{"formula": "ZnCa4O5", "sg": "I4, No. 79", "xc": "r2SCANh", "ε_inf": 3.60, "lowest optical phonon frequency at Γ [cm^-1]": 106, "highest zone-centre vibrational frequency including the LO shift [cm^-1]": 590}
{"formula": "ZrTe2O6", "sg": "P4_12_12, No. 92", "xc": "r²SCAN", "ε_inf": 4.15, "lowest optical phonon frequency at Γ [cm^-1]": 28, "highest zone-centre vibrational frequency including the LO shift [cm^-1]": 872}
{"formula": "palmierite-type Ba3Nb2O8", "sg": "R-3m", "xc": "r²SCAN", "ε_inf": 3.56, "lowest optical phonon frequency at Γ [cm^-1]": -47, "highest zone-centre vibrational frequency including the LO shift [cm^-1]": 873}
{"formula": "pyrite-type SiO2", "xc": "PBE0", "ε_inf": 3.66, "lowest optical phonon frequency at Γ [cm^-1]": 345, "highest zone-centre vibrational frequency including the LO shift [cm^-1]": 998, "lab value": "SiO2 (phase not stated): electronic permittivity 2.37"}
{"formula": "HfGeO4", "sg": "I4_1md, No. 109", "xc": "r²SCAN", "ε_inf": 4.37, "lowest optical phonon frequency at Γ [cm^-1]": 69, "highest zone-centre vibrational frequency including the LO shift [cm^-1]": 846}
{"formula": "GaTlNaRbF6", "sg": "F-43m, No. 216", "xc": "r²SCAN", "ε_inf": 2.49, "lowest optical phonon frequency at Γ [cm^-1]": 60, "highest zone-centre vibrational frequency including the LO shift [cm^-1]": 527}
{"formula": "GdTaO4", "sg": "P21/c", "xc": "HSE06, on the structure from r2SCAN", "ε_inf": 4.39}
{"formula": "BaLa6O20P4", "sg": "P-1, No. 2", "xc": "HSE", "ε_inf": 3.23, "lowest optical phonon frequency at Γ [cm^-1]": 66, "highest zone-centre vibrational frequency including the LO shift [cm^-1]": 1167}
{"formula": "HfSiO4", "sg": "I41/amd", "xc": "r²SCAN", "ε_inf": 3.71, "lowest optical phonon frequency at Γ [cm^-1]": 144, "highest zone-centre vibrational frequency including the LO shift [cm^-1]": 1110, "lab value": "HfSiO4 (phase not stated): electronic permittivity 3.8"}
{"formula": "perovskite GaYO3", "sg": "Pnma, No. 62", "xc": "r²SCAN", "ε_inf": 4.20, "lowest optical phonon frequency at Γ [cm^-1]": 108, "highest zone-centre vibrational frequency including the LO shift [cm^-1]": 671}
{"formula": "Ta2HfCaO8", "sg": "C2/c, No. 15", "xc": "HSE", "ε_inf": 4.07, "lowest optical phonon frequency at Γ [cm^-1]": 65, "highest zone-centre vibrational frequency including the LO shift [cm^-1]": 869}
{"formula": "La2MgGeO6", "sg": "R-3", "xc": "HSE", "ε_inf": 4.14, "lowest optical phonon frequency at Γ [cm^-1]": 39, "highest zone-centre vibrational frequency including the LO shift [cm^-1]": 732}
{"formula": "Mg3WO6", "sg": "R3", "xc": "HSE", "ε_inf": 3.64, "lowest optical phonon frequency at Γ [cm^-1]": 189, "highest zone-centre vibrational frequency including the LO shift [cm^-1]": 853}
{"formula": "ordered Ga0.8Al0.2N", "sg": "P-4m2, No. 115", "xc": "r²SCAN", "ε_inf": 5.19, "lab value": "Ga0.8Al0.2N (alloy, P63mc): electronic permittivity 4.77 (film, in the basal plane, room-temperature infrared reflectance fit)"}
{"formula": "double perovskite TaYSr2O6", "xc": "r²SCAN", "ε_inf": 4.04, "lowest optical phonon frequency at Γ [cm^-1]": 87, "highest zone-centre vibrational frequency including the LO shift [cm^-1]": 800}
{"formula": "TiZrPb2O6", "sg": "P4mm, No. 99", "xc": "HSE", "ε_inf": 5.32, "lowest optical phonon frequency at Γ [cm^-1]": 46, "highest zone-centre vibrational frequency including the LO shift [cm^-1]": 847, "lab value": "PbZr0.5Ti0.5O3 (perovskite, P4mm): electronic permittivity 5.64 (film, spectroscopic ellipsometry)"}